DFT results

When the (010) surface of Ta2NbP3 (space group Amm2, no. 38) (t_film = 6.6 Å) is calculated with r2SCAN (remark: doubtful: it includes the strain energy of another functional's geometry), the surface energy is 2.51 J/m2.
When the (100) surface of LaNiBP (space group P4/nmm) (12.1 Å film) is calculated with PBEsol, the calculated band gap is 0.00 eV.
When the O_Cl defect in Mg2PCl (space group P-6m2, no. 187) (substitution level 1/8) is calculated with HSE06, the calculated widest gap near the Fermi level is 2.171 eV and the calculated gap between filled and empty levels is 0.000 eV.
We ran PBEsol on TiTaC (space group Imma, no. 74) and found that its volume is 13.2 Å³/atom.
We ran PBE+D3(BJ) on a neutral O interstitial in NbW2MoS8 (space group Pmm2) (24-atom cell) and found that its largest shift of a host atom is 0.133 Å.
We ran PET-OMat-S (machine-learned potential) on Hf3MoN4 (space group Pmn21, no. 31) and found that its energy of formation is -1.31 eV/atom.
When the (11-20) surface of SiC3 (space group R3m, no. 160) (t_film = 4.2 Å) is calculated with PBEsol, the ionization energy is 4.69 eV.
We ran LDA on the (11-20) surface of FePdSi4 (space group R-3m, no. 166) (t_film = 7.5 Å) and found that its work function is 4.99 eV.
We ran PBE on a neutral Zn vacancy in RbZn4As3 (space group P4/mmm) (32-atom cell) and found that its calculated gap between filled and empty levels is 0.000 eV and its calculated widest gap near the Fermi level is 0.255 eV. Measurements on undoped RbZn4As3 (P4/mmm) find a band gap of 0.58 eV (polycrystal, Arrhenius fit of intrinsic resistivity above 595 K).
When the neutral P_Ga defect in In3GaP4 (space group Amm2, no. 38) (vs. pure elements, 32 atoms/cell) is calculated with PET-OMAD-S (machine-learned potential), the defect formation energy is 2.18 eV.
When the Fe_Cr defect in a sheet of CrMn2O6 (substitution level 1/4) is calculated with PBEsol (remark: doubtful: it includes the strain energy of another functional's geometry), the substitution energy is 1.95 eV.
When the (010) surface of SnSi3 (space group Fmm2, no. 42) (9.6 Å thick hydrogen-passivated film) is calculated with PBE, the ionization energy is 4.52 eV.
We ran PBE on As substituting for Ge (next to 4 Si) in SnSi2Ge3 (space group P3m1) (1 in 12) and found that its density of states within about 0.4 eV of the Fermi level is 0.160 states/eV per atom.
When 2H delafossite CuGaO2 is calculated with PBE0, the calculated widest gap near the Fermi level is 3.081 eV and the calculated gap between filled and empty levels is 3.081 eV. Experiment gives CuGaO2 (delafossite) an optical gap of 3.6 eV (direct absorption edge).
When Ti4AlC2Sb (space group P-6m2, no. 187) is calculated with PBE, the density of states within about 0.4 eV of the Fermi level is 0.498 states/eV per atom.
We ran PBEsol on the (11-20) surface of GeSiC (space group P3m1, no. 156) (t_film = 8.3 Å) and found that its surface energy is 1.11 J/m2.
When the (110) surface of galena (PbS) (space group Fm-3m, no. 225) (t_film = 16.7 Å) is calculated with HSE06@PBE, the ionization energy is 4.85 eV. In experiments on PbS (Fm-3m), the ionisation energy is 5 eV (photoemission threshold).
When Se substituting for Te (4-fold site) in a sheet of LaTe3 (1 in 24) is calculated with PBEsol (remark: doubtful), the work function is 5.45 eV.
When HfTiSiGeO8 (space group I-4m2) is calculated with PBEsol+U (remark: doubtful: it includes the strain energy of another functional's geometry), the energy of mixing from HfTiSi2O8 and HfTiGe2O8 in the I-4m2 structure is -3.396 meV/atom.
We ran MACE-MPA-0 (machine-learned potential) on the (110) surface of HfSiO4 (space group F-43m, no. 216) (t_film = 11.7 Å) and found that its surface energy is 1.43 J/m2.
When NaKH2 (space group P4/mmm, no. 123) is calculated with MACE-MPA-0 (machine-learned potential), the bulk modulus is 20 GPa.
We ran PBE+D3(BJ) on LuCuNI (space group P3m1, no. 156) and found that its energy of formation is -0.96 eV/atom.
When the (100) surface of In2AlAs3 (space group Imm2, no. 44) (t_film = 6.3 Å) is calculated with PBE+D3(BJ), the calculated smallest direct gap is 0.873 eV.
When Rb4B4Se9S3 (space group P1) is calculated with LDA, the energy of formation is -0.63 eV/atom.